Computed values

PaBr4 (space group I41/amd) was studied in HSEsol, where its largest spin moment on one atom equals 0.940 μB. LaGe2NbO8 (space group I-4m2) was studied in BLYP, where its theoretical band gap equals 2.44 eV. rhombohedral Ag₂FeNi₃O₈ (space group R3̄m, No. 166) was studied in MACE-MPA-0 (machine-learned potential), where its shear modulus (Hill average) equals 30.54 GPa, its Young's modulus (Hill average) equals 85.20 GPa, its elastic constant C11 equals 189.8 GPa, its elastic constant C12 equals 114.7 GPa, its elastic constant C13 equals 102.0 GPa and its elastic constant C33 equals 199.1 GPa. rhombohedral Li₂Zn(112̄0) surface (space group R3m, No. 160) (7.1 Å thick) was studied in PBE, where its surface energy equals 0.48 J/m². orthorhombic PtPdGeSi (space group Pmn2₁, No. 31) was studied in optB88-vdW (remark: doubtful: it includes the strain energy of another functional's geometry), where its formation energy equals -0.43 eV per atom. rhombohedral Ga₅PAs₄ (space group R3m, No. 160) was studied in PW91, where its theoretical widest gap near the Fermi level equals 0.352 eV and its theoretical gap between filled and empty levels equals 0.352 eV. Experimentally, GaP0.2As0.8 (alloy, F-43m) has a band gap of 1.67 eV (polycrystal, 1e+17 carriers per cm³, 300 K, direct, electroreflectance). Within PBEsol, monoclinic Pt₃S₂Se₄(010) surface (space group C2/m, No. 12) (7.4 Å thick) is found to have a mean distance to the nearest neighbour of 2.388 Å, a distance between the film's outermost nuclei of 5.706 Å and a shortest distance between two atoms of 2.298 Å. Within r2SCAN, NiAs-type TiS(101̄0) surface (11.0 Å thick) is found to have a density of states within about 0.2 eV of the Fermi level of 0.840 states/eV per atom. Within PBEsol, orthorhombic MgZn₄O₅ (space group Imm2, No. 44) is found to have a bulk modulus of 140 GPa. Within PET-OMat-S (machine-learned potential), monoclinic Ni₄SiGe₃ (space group P2₁/m, No. 11) is found to have a shear modulus (Hill average) of 54.97 GPa, a Young's modulus (Hill average) of 145.8 GPa, a highest zone-centre vibration of the computed cell of 362.0 cm⁻¹, a Poisson's ratio (Hill average) of 0.326, a longitudinal speed of sound in a polycrystal of 5.325 km/s and a transverse speed of sound in a polycrystal of 2.703 km/s. Within PBEsol, the (0001) surface of β-Ge3N4 (space group P63/m) (4.6 Å film) is found to have an ionization energy of 6.14 eV. Within revPBE, orthorhombic GaAl₂N₃ (space group Immm, No. 71) is found to have a theoretical widest gap near the Fermi level of 2.560 eV and a theoretical gap between filled and empty levels of 2.560 eV. Experimentally, GaAl2N3 (alloy, P63mc) has a band gap of 4.87 eV (film, optical transmittance and reflectance). A sheet of BaCa3Bi4S8F4 was studied in r2SCAN (remark: doubtful), where its electron affinity equals 4.31 eV. Zr₂InC MAX phase(101̄0) surface (11.5 Å thick) was studied in PBEsol, where its density of states within about 0.2 eV of the Fermi level equals 0.582 states/eV per atom. Within PBEsol, tetragonal CrMoO₆ (space group P4cc, No. 103) is found to have a volume of 12.6 Å³ per atom. orthorhombic In₂AlAsSb₂(010) surface (space group Imm2, No. 44) (19.8 Å thick) was studied in r2SCAN+D3(BJ), where its electron affinity equals 4.10 eV.